formula; space group; functional; volume [Å^3/atom]; experiment
Cs2Rb4O; I41/acd; DFT-r2SCAN; 68.8; -
zincblende zinc monoxide; -; DFT-r2SCAN; 11.8; ZnO (P63mc): volume 11.80 Å³/atom (diffraction)
pyrite-type nickel diarsenide; -; DFT-r2SCAN; 15.8; volume 16.01 Å³/atom (diffraction)
monoclinic molybdic oxide (MoO3); Pc, No. 7; DFT-r2SCAN; 13.4; MoO3 (Pnma): volume 12.69 Å³/atom (diffraction)
ZnIn2GeN4; Pmn21; r2SCAN+rVV10; 13.3; -
triclinic Sr3BaSi2O8; P-1, No. 2; DFT-r2SCAN; 14.4; -
cubic Cu2Na; Fd-3m, No. 227; DFT-r2SCAN; 15.2; -
tetragonal Zn2CdTlO4; I-42m, No. 121; DFT-r2SCAN; 14.5; -
rhombohedral Sc4MgTe4Se; R3m, No. 160; r2SCAN+rVV10; 24.3; -
tetragonal RuCoN2; I-42d, No. 122; DFT-r2SCAN; 10.6; -
La3Cu3Sb4; I-43d; DFT-r2SCAN; 24.2; -
orthorhombic TaTiO4; Pmn2_1, No. 31; DFT-r2SCAN; 11.3; -
orthorhombic BeIr4Si2; Pnma, No. 62; DFT-r2SCAN; 12.7; -
tetragonal VBO4; I4_1/amd, No. 141; DFT-r2SCAN; 7.9; -
monoclinic zinc aluminum telluride (ZnAl2Te4); Pc, No. 7; DFT-HSE06; 31.3; -
trigonal Li2Si13C13; P3m1, No. 156; DFT-PBEsol; 10.6; -
trigonal NbTi4N4; P3m1, No. 156; DFT-r2SCAN; 10.6; -
orthorhombic dizirconium trioxide (Zr2O3); Pnma, No. 62; r2SCAN+rVV10; 11.1; -
rhombohedral dititanium nitride (Ti2N); R-3m, No. 166; r2SCAN+D3; 12.2; Ti2N (I41/amd): volume 12.58 Å³/atom (diffraction)
orthorhombic ZnCdAs2; Pca2_1, No. 29; DFT-r2SCAN; 21.7; -
rhombohedral Sn3As4; R-3, No. 148; DFT-r2SCAN; 23.2; -
orthorhombic MnGeO4; Cmmm, No. 65; r2SCAN+U; 9.3; -
cubic CuLi2Sb; F-43m, No. 216; DFT-r2SCAN; 15.6; -
Cs2InSb2; Pnma; r2SCAN+rVV10; 44.2; -
CuAu-type GaInAs2; -; r2SCAN+rVV10; 25.2; -
orthorhombic BiTlSb; Imm2, No. 44; r2SCAN+rVV10; 31.7; -
cubic Al3GaSb4; P-43m, No. 215; r2SCAN+rVV10; 29.0; -
tetragonal GaCo3Fe8; P4/mmm, No. 123; DFT-r2SCAN; 11.7; -
Tl3Ti(AsO4)3; P213; DFT-r2SCAN; 15.0; -
Nb6GaGe; Pm-3; DFT-r2SCAN; 17.1; -
Ag2Hg2AsI3; P-4m2; DFT-r2SCAN; 35.0; -
monoclinic AuAgSiSe3; Cc, No. 9; r2SCAN+rVV10; 23.7; -